How well do first-principles methods describe C8H7NO2 (P21)?

### Volume
| source | value | notes |
|---|---|---|
| expt. | 9.86 Å³/atom | 110 K, diffraction |
| rVV10 | 9.5 Å³/atom | calculated |
| PET-MAD-S 1.6+D3(BJ) (machine-learned potential) | 9.509 Å³/atom | calculated |
| r2SCAN+rVV10 | 9.09 Å³/atom | calculated |
| HSE06+D3 | 9.68 Å³/atom | calculated |
| r2SCAN+D3(BJ) | 9.43 Å³/atom | calculated |
| r2SCAN+D4 | 9.515 Å³/atom | calculated |